tetragonal dimolybdenum nitride
functional: r2SCAN meta-GGA
average volume per atom: 11.9 A^3/atom
expt.: volume = 11.76 Å³/atom (diffraction)

rhombohedral Pb3ZnW3O14H2 in R-3m
functional: r2SCAN meta-GGA
average volume per atom: 12.6 A^3/atom

La3Mg3Ni2Au in Pnma
functional: r2SCAN meta-GGA
average volume per atom: 23.0 A^3/atom

hexagonal InRh3Ba2 in P6_3/mmc
functional: r2SCAN meta-GGA
average volume per atom: 22.1 A^3/atom

CoNi4Ga5 in R-3m
functional: r2SCAN meta-GGA
average volume per atom: 11.9 A^3/atom

hexagonal PaAu3Mg2O6 in P6_322
functional: r2SCAN meta-GGA
average volume per atom: 14.1 A^3/atom

K2LiTlCl6 in Fm-3m
functional: r²SCAN+rVV10
average volume per atom: 25.9 A^3/atom

tetragonal Sc3Ca2CO4 in I4/mmm, spin-unpolarized
functional: r2SCAN meta-GGA
average volume per atom: 12.4 A^3/atom

In2ThBr6 in C2/c
functional: r²SCAN+rVV10
average volume per atom: 31.6 A^3/atom

orthorhombic CdTl2Cl4 in Cmce
functional: r²SCAN+rVV10
average volume per atom: 29.4 A^3/atom

BaCaO2 in R-3m
functional: r2SCAN meta-GGA
average volume per atom: 17.3 A^3/atom

trigonal Ga2Rh2Ge in P-3m1
functional: r2SCAN meta-GGA
average volume per atom: 15.5 A^3/atom

half-Heusler RhThSb
functional: r²SCAN+rVV10
average volume per atom: 24.8 A^3/atom

tetragonal Al5CuMo2 in P-4m2
functional: r2SCAN meta-GGA
average volume per atom: 14.4 A^3/atom

rhombohedral PtNiF6 in R-3
functional: r2SCAN meta-GGA
average volume per atom: 11.9 A^3/atom
expt.: volume = 12.00 Å³/atom (diffraction)

cubic AlIr2Li in Fm-3m
functional: r2SCAN meta-GGA
average volume per atom: 12.7 A^3/atom

rhombohedral Sm2SeF4 in R-3m
functional: r2SCAN meta-GGA
average volume per atom: 15.2 A^3/atom

monoclinic W2BiTlO8 in C2/c
functional: r2SCAN meta-GGA
average volume per atom: 13.9 A^3/atom

tetragonal GaInHgS4 in I-4
functional: r²SCAN+rVV10
average volume per atom: 24.2 A^3/atom

alpha-CsPbI3 in Pm-3m
functional: r²SCAN+rVV10
average volume per atom: 49.3 A^3/atom
expt.: CsPbI3 (Pnma): volume = 47.46 Å³/atom (295 K, diffraction)

LiY2O2N in P-3m1
functional: r2SCAN meta-GGA
average volume per atom: 13.1 A^3/atom

tetragonal Cu5TlSe3 in P4_2/mnm
functional: r2SCAN meta-GGA
average volume per atom: 18.1 A^3/atom

rhombohedral SrTl2XeSe2 in R-3m
functional: rev-vdW-DF2
average volume per atom: 38.5 A^3/atom

K3V5O14 in P31m
functional: r2SCAN meta-GGA
average volume per atom: 14.9 A^3/atom
expt.: volume = 14.72 Å³/atom (100 K, diffraction)

TmCuGe in P63mc
functional: r2SCAN meta-GGA
average volume per atom: 17.9 A^3/atom

Co2TiGe in Fm-3m
functional: r2SCAN meta-GGA
average volume per atom: 12.2 A^3/atom

hexagonal Sc2CSe in P6_3/mmc
functional: r2SCAN meta-GGA
average volume per atom: 16.4 A^3/atom

orthorhombic BaSiN2 in Cmce
functional: r²SCAN+rVV10
average volume per atom: 15.1 A^3/atom
expt.: volume = 15.09 Å³/atom (150 K, diffraction)

orthorhombic KSiHS in Pnma
functional: r²SCAN+rVV10
average volume per atom: 20.3 A^3/atom

rhombohedral WTh3N6 in R-3m
functional: r2SCAN meta-GGA
average volume per atom: 15.3 A^3/atom

BaCu in Pnma
functional: r2SCAN meta-GGA
average volume per atom: 35.2 A^3/atom

GdRu2 in P63/mmc
functional: r2SCAN meta-GGA
average volume per atom: 17.9 A^3/atom